Calculated properties

DFT-PBEsol gives a (100)-oriented surface of Ga2ZnV (I-4m2) (9.1 Å thick layer) a total magnetic moment per atom of 0.1 μ_B/atom.

DFT-HSE06 gives a neutral missing Pd atom in ZnPd2Pt5 (C2/m) (32-atom supercell, referenced to the pure elements) (remark: doubtful: it includes the strain energy of another functional's geometry) a ΔEf of 1.5 eV.

SOGGA predicts that MoV3 (Immm) (remark: doubtful: it includes the strain energy of another functional's geometry) has a ΔHf of -0.1 eV atom⁻¹.

DFT-HSE06 predicts that Cs2TeI4 (I4/mmm) has a calculated max. energy gap near EF of 2.425 eV and a calculated E_gap (HOMO-LUMO) of 2.425 eV.

r2SCAN+rVV10 predicts that TaB2 (I4_1/amd) has a volume per atom of 9 Å³ per atom. Experiment gives TaB2 (P6/mmm) a volume of 8.98 Å³/atom (diffraction).

DFT-HSE06 predicts that the (110) surface of AgZnTe2 (I-42d) (8.8 Å film) has an electron work function of 5.6 eV.

r2SCAN+SOC gives a (100)-oriented surface of Cu3Au2Pt2 (P-1) (8.1 Å thick layer) (remark: doubtful: it includes the strain energy of another functional's geometry) an E_surf of 1.6 J/m2.

r2SCAN+SOC gives a (100)-oriented surface of HgBeS2 (Pmn2_1) (7.4 Å thick layer) (remark: doubtful: it includes the strain energy of another functional's geometry) an E_surf of 0.3 J/m2.

HSEsol gives BiZn2Ti2La4As3O4 (Fmm2) a calculated energy gap of 0.0 eV.

DFT-PBEsol predicts that VPt4Pd2 (C2/m) has a density of electronic states g(E) within roughly 0.4 eV on either side of the Fermi level of 1.010 states/eV per atom.

DFT-HSE06 gives a Bi-on-Mo substitution in MoCrF6 (R-3) (sublattice concentration 1/4) a calculated max. energy gap near EF of 2.977 eV, a calculated E_gap (HOMO-LUMO) of 2.977 eV, a total magnetization of the cell of 21 μ_B and a maximum atom-resolved spin moment of 2.610 μ_B.

vdW-DF-cx gives a (100)-oriented surface of TaCsSBr4 (C2) (16.9 Å thick layer) (remark: doubtful: it includes the strain energy of another functional's geometry) an E_surf of 0.1 J/m2.

DFT-PBEsol gives the (10-10) surface of NaGeSb (P63mc) (3.5 Å film) a CBM depth below vacuum of 4.1 eV.

DFT-PBEsol gives Al9Ga13In2N15P9 (P31m) (pair in the far arrangement) (remark: doubtful: the cells may differ in a second way, such as a distortion that only some of them made, so their differences needn't come from the stated change) a pairwise interaction energy ΔE_int (positive = repulsive) of -1.065 eV.

DFT-PBEsol gives neutral antisite Sc on the Pt sublattice (site 1 of 3) in Al3Pt4ScLa2 (P-4m2) (30-atom supercell, referenced to the pure elements) a ΔEf of 1.9 eV.

evGW@r2SCAN gives a neutral P-on-In antisite (site 1 of 3) in InAlP2 (Cm) (36-atom cell) a calculated E_gap (HOMO-LUMO) of 1.146 eV.

DFT-r2SCAN predicts that a (100)-oriented surface of SnZn2Sc2 (P4/mbm) (6.8 Å thick layer) has a density of electronic states g(E) within roughly 0.2 eV on either side of the Fermi level of 0.663 states/eV per atom.

vdW-DF3-opt1 predicts that a (110)-oriented surface of ZnRhCa (Pnma) (11.1 Å thick layer) has a density of electronic states g(E) within roughly 0.2 eV on either side of the Fermi level of 0.464 states/eV per atom.

DFT-PBEsol predicts that Pb4BaSe5 (Immm) has an elastic Debye temperature θD of 192.6 K.

HISS gives a neutral missing Pd atom in PdMo2V3 (P4/mmm) (24 atoms/cell) a density of electronic states g(E) within roughly 0.4 eV on either side of the Fermi level of 0.539 states/eV per atom.

DFT-HSE06 gives a W-on-Nb substitution in NbLa3O7 (C222_1) (sublattice concentration 1/4) an energy of substitution of 3.0 eV.

DFT-HSE06 gives a neutral F vacancy (site 1 of 3) in KTeOF3 (P21) (24-atom cell) a calculated max. energy gap near EF of 3.059 eV, a calculated E_gap (HOMO-LUMO) of 2.116 eV and a total magnetization of the cell of 1 μ_B.

DFT-HSE06 gives a (110)-oriented surface of HgAg2GeS2Se2 (Fmm2) (8.6 Å thick layer) a nearest-neighbor distance averaged over all atoms of 2.352 Å, a z_max − z_min of the slab's atomic positions of 9.520 Å and a closest atom–atom distance of 2.179 Å.

HSEsol predicts that Al7Ag (R-3m) has a calculated energy gap of 0.0 eV.

DFT-PBEsol predicts that AlY3Se2 (Immm) has a volume per atom of 24 Å³ per atom.

PET-OMAD-S (machine-learned potential) gives Ti3HfC3N (R3m) a B0 of 239 GPa.

OFR2 predicts that an Ag-on-Na substitution in NaRbS (P4/nmm) (sublattice concentration 1/8) has an energy of substitution of 1.4 eV.

r2SCAN+rVV10 predicts that a neutral missing Te atom (site 2 of 8) in VMo2WTe8 (P3m1) (36 atoms/cell) has an average displacement of first-nearest-neighbor atoms away from the defect site of 0.475 Å and a largest atomic shift in the host crystal of 1.733 Å.

r2SCAN+D3(BJ)-ATM predicts that a Li-on-vanadium substitution in V2MgO4 (I4_1/amd) (sublattice concentration 1/8) has a density of electronic states g(E) within roughly 0.4 eV on either side of the Fermi level of 0.313 states/eV per atom, a total magnetization of the cell of 0.069 μ_B and a maximum atom-resolved spin moment of 1.598 μ_B.

r2SCAN+rVV10 gives Cu3Au-type Cu3Pt (remark: doubtful: the average over energy may be far from the value at the Fermi level itself, and can even change the other way) a density of electronic states g(E) within roughly 0.4 eV on either side of the Fermi level of 0.467 states/eV per atom.

optB88-vdW gives a (11-20)-oriented surface of WVNb2C3 (R3m) (7.7 Å thick layer) an electron work function of 4.1 eV.

DFT-HSE06 gives a (010)-oriented surface of Ag2Mg5Ca (Immm) (13.0 Å thick layer) an electron work function of 3.4 eV.